Calculated properties

Within PBEsol, c-BP (-2.4% [111] uniaxial strain) is found to have a cell volume per atom of 11.3 Å³/atom. Experimentally, unstrained BP (F-43m) has a volume of 11.68 Å³/atom (diffraction).